Simulation summary

| formula | space group | case | functional | remark | result | experiment |
|---|---|---|---|---|---|---|
| InGeSbTe4 | I-4m2 | - | PET-MAD-S 1.6 (machine-learned potential) | - | atomic volume 30.9 Å³/atom | - |
| In4Ga2P3As3 | Cm | - | PET-OMat-S+D3(BJ) (machine-learned potential) | - | bulk modulus B 62 GPa | - |
| yttrium fluoride | Pm-3m | - | DFT-LDA | doubtful | hole conductivity effective mass (directional harmonic mean) 4.010 m0 | - |
| FeCoNi | Imm2 | uniaxially strained by +2% along [100] | MACE-MPA-0 (machine-learned potential) | - | strain energy E_s 2.313 meV/atom; σ (uniaxial, tension positive) 3.151 GPa | - |
| arsenic triselenide | C2/m | (100) biaxial strain, ε_∥ = +4.5%, ε_⊥ = 0 | DFT-LDA | - | calculated band-gap energy 0.17 eV | unstrained As2Se3 (amorphous): optical gap 1.76 eV (298 K, Tauc gap) |
| Cd2SSe | Cm | 50% unlike-species pairs, Cm ordering | Stillinger-Weber (force field) | - | atomic volume 26.2 Å³/atom | - |
| TiNiSi2 | P4/mmm | (001) biaxial strain, ε = -1% | DFT (PBEsol) | - | ε_zz (z normal to the (001) plane) 0.856 % | - |
| AlGaSb2 | P3m1 | - | DFT-LDA | - | calculated band-gap energy 0.22 eV | - |
| YSc2Al2N5 | R-3m | - | DFT (PBEsol) | - | hole conductivity effective mass (directional harmonic mean) 0.442 m0 | - |
| Ru6AgNi | P-6m2 | fixed Co6AgNi cell | revTPSS | - | calculated band-gap energy 0.00 eV | - |
| CdZnSe2 | P-4m2 | - | DFT-LDA | - | calculated direct gap E_g,dir 0.813 eV | CdZnSe2 (alloy, F-43m): band gap 2.1 eV (experimental value quoted from Adachi's 2009 compilation) |
| CoNiSb6 | C2/m | (001) biaxial strain, ε = -2% | DFT (PBE) | - | atomic volume 23.6 Å³/atom | - |